First-principles data

In the lab, Ga0.25Al0.75N (alloy, wurtzite, P63mc) shows a band gap of 5.25 eV (film, 300 K, deep-UV photoluminescence). We ran LDA on ordered Ga₀.₂₅Al₀.₇₅N (P3m1) (+1.2% uniaxial strain parallel to [0001]) and found that its theoretical energy band gap is 3.30 eV.

We ran HSE12s on Co₄HfNbSi₄ (Cmmm) (+1.6% uniaxial strain parallel to [100]) and found that its theoretical energy band gap is 0.00 eV.

We ran HSE06 on Zr3Mg2 (R-3m) and found that its theoretical energy band gap is 0.00 eV.

When SbBr₃ (antimony(III) bromide) (P-1) is calculated with evGW0@r2SCAN, the theoretical energy band gap is 3.40 eV.